First-principles data

GaPd₂Ta in P4/mmm, tetragonal
functional: r²SCAN
volume: 15.2 A^3/atom

CoZrMg in Cmcm, orthorhombic
functional: r²SCAN
longest Mg–neighbour distance in the first coordination sphere: 2.601 angstrom

zinc-blende ScN
functional: TM
volume: 14.6 A^3/atom
lab value: ScN (Fm-3m): volume 10.94 Å³/atom (diffraction)

Mn₂SrBa₂O₈ in R3̄m, rhombohedral, (0001) biaxial strain, ε = +0.75%
functional: r²SCAN
largest atomic spin magnetic moment: 1.539 μB
strain energy: 0.698 meV atom⁻¹
average in-plane stress (tensile positive): 0.983 GPa

Pt₂Se₃Te in P3m1, trigonal, uniaxially strained by +2% along [11̄00], zero transverse strain
functional: r2SCAN+D3(BJ)
density of electronic states g(E) within roughly 0.2 eV on either side of the Fermi level: 0.260 states/eV per atom
strain energy: 4.633 meV atom⁻¹
tension-positive uniaxial stress: 3.391 GPa

AgNb₂C in R3̄m, rhombohedral
functional: LDA
volume: 14.6 A^3/atom

A-type Y₂O₃ in P3̄m1, trigonal, at p = 8 GPa
functional: r2SCAN+SOC
calculated energy band gap: 4.78 eV
lab value: Y2O3 (cubic, Ia-3) at ambient pressure: band gap 5.6 eV

V₂S₅ in P2₁/m, monoclinic, (001) biaxial strain, ε = +1%
functional: rVV10
strain energy: 1.048 meV atom⁻¹
average in-plane stress (tensile positive): 0.818 GPa

AlMo₅ in Cmmm, orthorhombic, cell parameters taken from Nb₅Al
functional: r2SCAN-L
density of electronic states g(E) within roughly 0.2 eV on either side of the Fermi level: 1.028 states/eV per atom

InZr₂N MAX phase
functional: r2SCAN+rVV10
heat of formation: -1.28 eV atom⁻¹

PbRa₂BaF₈ in P4/mmm, tetragonal
functional: PBEsol
mean clamped-ion dielectric constant: 2.660
directionally averaged long-wavelength refractive index: 1.631
refractive index difference ne − no: 0.001

In₃As₂N in Cmc2₁, orthorhombic
functional: r2SCAN+rVV10+SOC
volume: 23.0 A^3/atom

TiLaN₂ in R3̄m, rhombohedral
functional: r²SCAN
volume: 13.0 A^3/atom

Mn₂La₂O₃S₂ in I4/mmm, tetragonal
functional: HSE06
net magnetic moment μ: 0.00 μ_B/atom

V₂TiZrO₈ in P1, triclinic
functional: HISS
net magnetic moment μ: 0.17 μ_B/atom

Na₂KBN₂ in I4/mmm, tetragonal
functional: HSE06
calculated energy band gap: 3.06 eV

L12 NiPt₃, under +4.5% shear between [110] and [001]
functional: MACE-MPA-0 (machine-learned potential)
remark: without LO-TO splitting
highest phonon wavenumber at q = 0 (without LO–TO splitting): 201 cm⁻¹

Cd₃STe₂ in Imm2, orthorhombic, (001) biaxial strain, ε = -2%
functional: AM05
strain energy: 3.292 meV atom⁻¹
average in-plane stress (tensile positive): -0.894 GPa

AsSeI in P2₁/m, monoclinic
functional: RPA@r2SCAN
heat of formation: -0.24 eV atom⁻¹

GaNa₄I₅ in C2/m, monoclinic
functional: OFR2
volume: 32.4 A^3/atom

CuNb₂CS₂ in P3m1, trigonal
functional: r²SCAN
unit-cell edge length a: 3.361 angstrom
cell parameter along the c axis: 9.004 angstrom
mass per unit volume: 6.134 g/cm3
mean distance to the closest neighbouring atom: 2.229 angstrom
shortest C nearest-neighbour distance: 2.227 angstrom
longest C–neighbour distance in the first coordination sphere: 2.248 angstrom

B₃N₂P in C222, orthorhombic
functional: LC-ωPBE
calculated lowest direct bandgap: 7.506 eV

stannite Cu2CdSnS4 in I-42m
functional: PET-OMAD-S (machine-learned potential)
volume: 20.7 A^3/atom

Pt₂Mo in Immm, orthorhombic, (100) biaxial strain, ε = +1.6%
functional: PET-OMat-S (machine-learned potential)
volume: 15.7 A^3/atom
lab value: unstrained Pt2Mo (Immm): volume 14.77 Å³/atom (diffraction)